[r2SCAN meta-GGA] Ni2Te3 [R-3]: energy of formation = -0.2 eV per atom
[OFR2] NbSn [I4/mmm], +1.6% [001] uniaxial strain: calculated band gap = 0.0 eV
[HSE03] iron monoxide [I4/mmm], using the FeN cell parameters: net moment = 0.0 μB per atom
[DFT (PBEsol)] Y6Ag4AlGa [C2/m]: calculated band gap = 0.0 eV
[vdW-DF2] Sr3SnSe [Pm-3m]: shear modulus (Hill average) = 14.74 GPa, Young's modulus (Hill average) = 37.13 GPa, elastic constant C11 = 67.17 GPa, elastic constant C12 = 5.01 GPa, elastic constant C44 = 8.48 GPa, Poisson's ratio (Hill average) = 0.260
[HSE06 hybrid DFT] NbPd2 [Immm], at 6 GPa: calculated band gap = 0.0 eV
[revTPSS] Sr2RhCdN [P4/mmm], +1% [001] uniaxial strain: density of states within about 0.2 eV of the Fermi level = 0.407 states/eV per atom
[HSE06 hybrid DFT] Ge3ZnS4 [R-3m]: calculated smallest direct gap = 0.625 eV, hole mass (harmonic mean over directions) = 0.168 m_e
[DFT (PBEsol)] NaRhF6 [R-3]: density of states within about 0.2 eV of the Fermi level = 0.898 states/eV per atom, spin polarisation near the Fermi level = -100 %, largest spin moment on one atom = 1.190 μB
[HSE06 hybrid DFT] Cs2ScAgF6 [Fm-3m]: lattice constant a = 9.071 Å, density = 4.740 g/cm³, mean distance to the nearest neighbour = 2.315 Å
[GFN1-xTB (tight binding)] rhombohedral Bi2Te3 [R-3m], +2.4% uniaxial strain along [0001]: volume = 30 Å³ per atom [expt.: unstrained Bi2Te3 (R-3m): volume = 33.95 Å³/atom (diffraction)]
[HSE06 hybrid DFT] Sn3CdS4 [P-43m]: onset of strong absorption (10 per μm) = 1.915 eV, reflectance at 589 nm = 28.66 %, refractive index at 589 nm = 3.183, extinction coefficient at 589 nm = 0.591, refractive index at 193 nm = 1.647, extinction coefficient at 193 nm = 2.084